1. AuSbAsI (space group R3m, rhombohedral): PET-MAD-S 1.6 (machine-learned potential) volume per atom 28.6 A^3/atom
2. AsF5 (space group I4/m), +0.5% biaxial strain in the (001) plane: rev-vdW-DF2 (remark: doubtful) volume per atom 13.5 A^3/atom; vs measured: unstrained AsF5 (P63/mmc): volume = 15.42 Å³/atom (diffraction)
3. WC-type niobium(III) nitride: PBE volume per atom 11.0 A^3/atom; vs measured: volume = 10.44 Å³/atom (diffraction)
4. HfTi<sub>2</sub>SiO<sub>8</sub> (space group P2/m, monoclinic): PBEsol volume per atom 10.2 A^3/atom
5. Ba<sub>4</sub>P<sub>2</sub>FCl (space group C2/m, monoclinic), +0.5% biaxial strain parallel to (010): PET-MAD-S 1.6 (machine-learned potential) volume per atom 33.1 A^3/atom
6. W3Mo5N8 (space group P3m1), +2.4% uniaxial strain along [0001]: PBEsol volume per atom 10.0 A^3/atom
7. In<sub>3</sub>GaSbAs<sub>3</sub> (space group Pm, monoclinic): PBE volume per atom 29.7 A^3/atom
8. CoNb<sub>3</sub>S<sub>6</sub> (space group P6<sub>3</sub>22, hexagonal), -1.5% biaxial strain parallel to (0001): GFN1-xTB (tight binding) volume per atom 15.0 A^3/atom
9. In<sub>3</sub>As<sub>2</sub>Sb (space group Imm2, orthorhombic): BLYP volume per atom 34.1 A^3/atom
10. PbSrHfZrO6 (space group F-43m): PBEsol volume per atom 14.0 A^3/atom
11. Hg2PF (space group R3m), at 1.5 GPa: MACE-MPA-0 (machine-learned potential) volume per atom 23.8 A^3/atom
12. 2H-SnS2 (space group P-3m1), -1% biaxial strain in the (0001) plane: vdW-DF-cx volume per atom 22.5 A^3/atom